First-principles data

Crystal & Space group & Case & Method & Remark & Result & expt. \\
\hline
Mg2TiGeO6 & #146 & - & MACE-MPA-0+D3(BJ) (machine-learned potential) & - & lowest zone-centre optic mode frequency (negative when imaginary) 186.5 1/cm & - \\
L12 TiPt3 & Pm-3m & -1.2% biaxial strain in the (001) plane & GGA-PBEsol & - & volume 15 Å3/atom & unstrained TiPt3 (Pm-3m): volume 14.80 Å³/atom (diffraction) \\
YbMg2SbBi & #156 & -0.75% strain applied along the [0001] axis & SevenNet-l3i5 (machine-learned potential) & - & volume 30 Å3/atom & - \\
Si5C4Ge & P3m1 & - & GGA-PBEsol & - & volume 12 Å3/atom & - \\
CdI2 & - & two-dimensional crystal, strained +1.6% along both in-plane axes & DFT-LDA & - & ionization energy 6.6 eV & - \\
Ti4In2SiO & P-3m1 & - & MACE-MPA-0 (machine-learned potential) & - & lowest zone-centre optic mode frequency (negative when imaginary) 56.51 1/cm & - \\
BaSrZrSnO6 & #216 & (001) in-plane biaxial strain of +1.2% & GGA-PBEsol & - & calculated bandgap 4.1 eV & - \\
MgHfFe2Pt2 & #44 & (001) in-plane biaxial strain of +2% & GGA-PBE & - & distance from Pt to its farthest first-shell neighbor 3.063 Å; lattice strain Δd/d0 of the (001) planes -1.971 % & - \\
Mg2CdZnS4 & #6 & - & DFT-LDA & - & calculated smallest direct gap 1.875 eV & - \\
MgCdSe2 & P3m1 & - & PET-OMat-S (machine-learned potential) & - & volume 28 Å3/atom & - \\
2H-WSSe & #186 & - & optB88-vdW & doubtful: it includes the strain energy of another functional's geometry & energy difference ΔE with respect to the P-6m2 arrangement having 0% dissimilar-atom pairs -3.815 meV/atom & - \\
SnSi3C2Ge2 & #6 & - & GGA-PBE & - & calculated bandgap 0.0 eV & - \\